NdRuAsO (P4/nmm): theory against experiment

Lattice constant c
- calculated, GGA-PBEsol: 8.136 Å
- measured: 8.288 Å (ZrCuSiAs type, tetragonal, 300 K, powder XRD)
- measured: 8.292 Å

Lattice constant a
- calculated, GGA-PBEsol: 4.038 Å
- measured: 4.073 Å (ZrCuSiAs type, tetragonal, 300 K, powder XRD)
- measured: 4.079 Å